{"compound": "In2Ga2AlP5", "space_group": "R3m", "system": "(0001) in-plane biaxial strain of -2.4%", "method": "DFT (r2SCAN)", "a [Å]": 3.886, "unit cell dimension c [Å]": 49.61, "density ρ [g/cm³]": 4.230, "average distance from each atom to its closest neighbor [Å]": 2.393, "shortest center-to-vertex distance in the Al coordination polyhedron [Å]": 2.365, "maximum first-shell bond length around aluminum [Å]": 2.374}
{"compound": "HfZr3S8", "space_group": "Amm2", "method": "DFT-PBEsol", "CBM effective mass [m_0]": 0.27}
{"compound": "cadmoselite (CdSe)", "measured": "bulk modulus = 53 GPa", "method": "PBE+D3", "compression modulus [GPa]": 49}
{"compound": "SnSi7C4Ge4", "space_group": "P3m1", "system": "(0001) in-plane biaxial strain of +1.6%", "method": "DFT-PBEsol", "a [Å]": 3.586, "unit cell dimension c [Å]": 23.55, "density ρ [g/cm³]": 4.140, "average distance from each atom to its closest neighbor [Å]": 2.075, "shortest center-to-vertex distance in the Ge coordination polyhedron [Å]": 2.289, "maximum first-shell bond length around germanium [Å]": 2.387}
{"compound": "Hf2ZrTiO8", "space_group": "Pmm2", "system": "at 4.5 GPa", "method": "DFT-PBEsol", "atomic volume [A^3/atom]": 10.4}
{"compound": "Sb2S3", "space_group": "R-3m", "method": "SevenNet-l3i5+D3(BJ) (machine-learned potential)", "C44 [GPa]": 32.51, "Poisson's ratio νH in the Hill approximation": 0.312}
{"compound": "ScAl", "space_group": "Fd-3m", "method": "WC", "atomic volume [A^3/atom]": 19.0}
{"compound": "Ge3SiO8", "space_group": "Cmmm", "system": "(100) in-plane biaxial strain of +0.5%", "method": "PET-OMat-S (machine-learned potential)", "strain energy Es [meV atom⁻¹]": 0.891, "mean biaxial stress (tension positive) [GPa]": 2.981}
{"compound": "BP", "space_group": "Fmm2", "method": "MACE-MPA-0 (machine-learned potential)", "remark": "doubtful: it includes the strain energy of another functional's geometry", "total energy per atom referenced to the wurtzite (B4) structure [meV atom⁻¹]": 397.4}
{"compound": "WMoS4", "space_group": "P-6m2", "system": "uniaxially strained by +1.2% along [11-20]", "measured": "unstrained WMoS4 (alloy, P63/mmc): band gap = 1.4 eV (photoluminescence at ambient conditions)", "method": "GFN1-xTB (tight binding)", "calculated energy gap [eV]": 0.84}
{"compound": "Si4SSe7", "space_group": "C2", "method": "DFT-PBE", "CBM effective mass [m_0]": 0.55}
{"compound": "Ga4AlSbAs4", "space_group": "I-4m2", "method": "r2SCAN+D3(BJ)", "CBM effective mass [m_0]": 0.07}
{"compound": "YSc2InN4", "space_group": "I4/mmm", "method": "DFT-PBE", "atomic volume [A^3/atom]": 12.8}
{"compound": "TiNi", "space_group": "Pmma", "system": "at 9 GPa", "method": "TPSS", "average DOS within approximately ±0.2 eV of the Fermi level [states/eV per atom]": 1.023, "Fermi-surface average of vF [10⁵ m/s]": 2.825, "enthalpy per atom referenced to the CsCl-type polymorph [meV atom⁻¹]": -33.75}
{"compound": "HfZr4CN4", "space_group": "R3m", "system": "(0001) in-plane biaxial strain of +3%", "method": "PET-MAD-S 1.6 (machine-learned potential)", "atomic volume [A^3/atom]": 12.7}
{"compound": "HfPt2SSe5", "system": "atomically thin sheet", "method": "HSE06@PBE", "calculated minimum vertical band gap [eV]": 1.783}